Calculated properties

| Compound | Symmetry | System | Functional | Remark | Result | experiment |
|---|---|---|---|---|---|---|
| Cu2GeSeTe2 | Imm2 | (100) surface, 4.2 Å film | hybrid DFT (HSE06) | - | ionization energy 5.3 eV | - |
| ordered TlTa0.5Nb0.5OBr4 | P1 | - | rev-vdW-DF2 | - | mean distance from Ta to its nearest neighbour 1.840 Å | - |
| Si2CGe | Pmc21 | neutral missing carbon atom (VC) (site 2 of 2), 32-site supercell | DFT-PBEsol | - | density of states within about 0.4 eV of the Fermi level 0.185 states/eV per atom | - |
| GdSF | P4/nmm | - | DFT-PBEsol | - | largest spin moment on one atom 6.898 μB | - |
| CsInBr3 (cesium indium bromide) | R-3 | (10-10) surface, 7.0 Å thick | DFT-PBEsol | - | mean distance to the nearest neighbour 2.847 Å; distance between the film's outermost nuclei 7.507 Å; shortest distance between two atoms 2.497 Å | - |
| Nb-Co compound Nb2Co7 | C2/m | - | PET-OMat-S (machine-learned potential) | doubtful | lowest optical phonon at the zone centre (negative if imaginary) 85.03 cm⁻¹ | - |
| RbCdCrCl6 (rubidium cadmium chromium chloride) | P312 | substitutional titanium impurity at the chromium site (TiCr), 1 out of 6 | GAM | doubtful: it includes the strain energy of another functional's geometry | substitution energy -1.4 eV | - |
| Cu2ZnSnS4 | I-42m | Ag substituting for Cu, 1 in 10 | r2SCAN+rVV10 | - | substitution energy 0.5 eV | - |
| Mo2CrRuN4 (molybdenum chromium ruthenium nitride) | P3m1 | - | r2SCAN+rVV10 | - | volume 9 Å³/atom | - |
| Sr3GeO | Pnma | - | DFT-PBEsol | - | volume 25 Å³/atom | volume = 25.73 Å³/atom (diffraction) |
| ordered Ba2AsCl0.5I0.5 | P2/m | substitutional selenium impurity at the chlorine site (SeCl), 1 out of 4 | hybrid DFT (HSE06) | - | lattice constant a 8.374 Å; lattice constant b 4.736 Å; lattice constant c 8.472 Å; mean distance from the doped site to its 6 nearest neighbours 3.422 Å; change in volume per atom -0.436 % | - |
| 2H-gallium(III) arsenide | - | substitutional tellurium impurity at the gallium site (TeGa), 1 out of 18 | DFT (LDA) | doubtful | net spin moment of the cell 0.246 μB; largest spin moment on one atom 0.045 μB | - |
| PdGeS2Te | C2/m | - | mBEEF | doubtful | hole mass (harmonic mean over directions) 0.798 m_e | - |
| MgPt6Bi | P4/mmm | neutral Bi-on-Pt antisite (next to 4 Bi and 8 Pt), 32-atom cell, from the pure elements | hybrid DFT (HSE06) | doubtful: it includes the strain energy of another functional's geometry | defect formation energy 2.8 eV | - |
| Au-Sn compound Au2Sn3 | P63/mmc | - | DFT-PBEsol | - | calculated band gap 0.0 eV | - |
| LiScPdGe | F-43m | (110) surface, 6.6 Å film | hybrid DFT (HSE06) | doubtful: it includes the strain energy of another functional's geometry | surface energy 1.2 J/m2 | - |
| MgH4O2I2 | C2/m | substitutional sulfur impurity at the iodine site (SI), 1 out of 6 | DD-r2SCANH | doubtful | calculated widest gap near the Fermi level 3.708 eV | - |
| Ta-Nb-W-Co compound TaNbWCo9 | C2 | substitutional vanadium impurity at the niobium site, 1 out of 4 | HSE03 | - | density of states within about 0.4 eV of the Fermi level 0.513 states/eV per atom | - |
| PdCu5Zn6 | Cmmm | (010) surface, 11.4 Å film | hybrid DFT (HSE06) | doubtful: it includes the strain energy of another functional's geometry | surface energy 1.3 J/m2 | - |
| Pt-Al compound Pt3Al | P4/mbm | substitutional tungsten impurity at the platinum site (WPt) (site 3 of 3), 1 out of 24 | SevenNet-l3i5 (machine-learned potential) | - | substitution energy 0.2 eV | - |
| ordered Hf0.8Zr0.2S2 | C2/m | freestanding sheet, 2-layer stack | DFT (LDA) | - | electron affinity 5.5 eV | - |
| Fe-Co-Ni compound FeCoNi2 | P-3m1 | (11-20) surface, 4.9 Å thick | PET-OMat-S (machine-learned potential) | - | surface energy 2.4 J/m2 | - |
| BaRh2Zn | R3m | neutral H interstitial, 32-atom cell | r2SCAN+SOC | - | density of states within about 0.4 eV of the Fermi level 0.742 states/eV per atom | - |
| dizirconium silicide(100) surface | I4/mmm | 5.8 Å thick | SG4 | - | work function 3.4 eV | - |